PBE run on Tb₂Ni₂Sn (P4/mbm) finished: energy of formation = -0.59 eV/atom
OFR2 run on alpha-chromium metal, (001) plane strained biaxially by -0.5% finished: reflectance at 589 nm = 64.09 %, refractive index at 589 nm = 4.931, extinction coefficient at 589 nm = 4.444, refractive index at 193 nm = 0.575, extinction coefficient at 193 nm = 2.318; vs expt.: unstrained Cr (Im-3m): refractive index 3.19 (at 633 nm)
HSE12 run on Ru2PtAl3 (P4/mmm), at 10 GPa finished: density of states within about 0.2 eV of the Fermi level = 0.168 states/eV per atom
PBEsol run on MnFeCo₄Ga₂ (P4/mmm) finished: density of states within about 0.2 eV of the Fermi level = 0.423 states/eV per atom, spin polarisation near the Fermi level = 64.29 %, largest spin moment on one atom = 2.785 μB, magnetocrystalline anisotropy (positive for an easy axis) = -0.002 meV/atom, magnetocrystalline anisotropy per volume (positive for an easy axis) = -0.034 MJ/m³, orbital moment of the most magnetic element = 0.014 μB
r2SCAN+D3(BJ) run on BiTaSe₄ (C2/m), lattice fixed to that of BiTaS₄ finished: theoretical band gap = 0.00 eV
BEEF-vdW run on BeK₂SiTeSe₃ (P1) finished: theoretical band gap = 2.55 eV
r2SCAN+rVV10 run on C32H16B2Co2O8 (P-1), +2.4% uniaxial strain along [100] finished: theoretical smallest direct gap = 2.000 eV
LDA run on ilmenite cadmium metastannate, +2% [112̄0] uniaxial strain finished: theoretical band gap = 0.88 eV; vs expt.: unstrained CdSnO3 (ilmenite, R-3): band gap 3.07 eV
PBEsol run on LaLuNi4Ga2 (P-6m2) finished: density = 8.743 g/cm³, mean distance to the nearest neighbour = 2.513 Å, lattice constant a = 4.110 Å, lattice constant c = 8.932 Å, mean distance from the Lu site to its 14 nearest neighbours = 2.943 Å
HSE06 run on Ta2Cd (I4/mmm) finished: volume = 19.0 Å³/atom
HSE06 run on Cu4ZnGa3 (R-3m) finished: volume = 13.5 Å³/atom
PET-OMAD-S (machine-learned potential) run on Sb2Te3 (R-3c) (remark: doubtful: the cell is unstable against strain in DFT) finished: elastic constant C44 = 12.21 GPa, Poisson's ratio (Hill average) = 0.389, longitudinal speed of sound in a polycrystal = 2.869 km/s, transverse speed of sound in a polycrystal = 1.222 km/s, elastic Debye temperature = 125.9 K; vs expt.: Sb2Te3 (R-3m): longitudinal speed of sound 2900 m/s (bulk reference value), transverse speed of sound 1.75 km/s (polycrystal, 300 K, resonant ultrasound), Debye temperature 160 K (approximate value)